Computed values

Q: What does DFT (PBEsol) give for orthorhombic Mg$_{3}$RhGa$_{2}$ (Immm) (+1% uniaxial strain along [100])?
A: The atomic volume is 17.8 Å3/atom.

Q: What does DFT (r2SCAN) give for Sc2CoGa (P4/mmm) (remark: doubtful)?
A: The max. Γ phonon freq. (computed cell) is 265.7 1/cm.

Task: estimate the DFT (r2SCAN) result for orthorhombic ordered CdSe$_{0.75}$S$_{0.25}$ (Amm2) (remark: doubtful).
Answer: mean electronic dielectric constant ε$_{∞}$ 5.854 and zero-frequency electronic refractive index (directional average) 2.420
In experiments on CdSe0.75S0.25 (alloy, P63mc), the refractive index is 2.38 (film, transmission).

Task: estimate the DFT (PBEsol) result for AgCuGa2 (I-4m2).
Answer: lowest zone-center optical phonon frequency (negative if imaginary) 91.81 1/cm

Task: estimate the DFT (r2SCAN) result for tetragonal CsMgP (P4/nmm) (remark: without LO-TO splitting).
Answer: ω$_{max}$(Γ) 337 1/cm

Task: estimate the DFT (PBEsol) result for Fr2NbSeCl5 (I4mm) (+1.5% uniaxial strain along [001]) (remark: without LO-TO splitting).
Answer: ω$_{max}$(Γ) 334 1/cm

Task: estimate the WC result for Y3SnC (Pm-3m).
Answer: mean density of states in a window of roughly ±0.2 eV centred on E$_{F}$ 0.427 states/eV per atom

Q: What does DFT (r2SCAN) give for rhombohedral InAl$_{4}$N$_{2}$P$_{3}$ (R3m)?
A: The lowest zone-center optical phonon frequency (negative if imaginary) is 60.78 1/cm.

Task: estimate the hybrid DFT (HSE06) result for Ba2PbF6 (Immm) (+1.6% biaxial strain in the (010) plane).
Answer: a-axis length 4.406 Å, lattice parameter b 6.036 Å, c lattice constant 13.17 Å, ρ$_{calc}$ 5.651 g/cm^3, average nearest-neighbor distance ⟨d$_{NN}$⟩ 2.627 Å and distance from lead to the closest atom in its first coordination shell 2.601 Å

Task: estimate the r²SCAN+D4 result for monoclinic CaCdAl$_{8}$O$_{14}$ (C2).
Answer: static dielectric constant ε$_{0}$ 9.0

Task: estimate the HSEsol result for tetragonal ZrTaN (P4/nmm).
Answer: atomic volume 14.1 Å3/atom

Q: What does DFT (PBEsol) give for Ca2Sn3As (Cm)?
A: The atomic volume is 25.8 Å3/atom.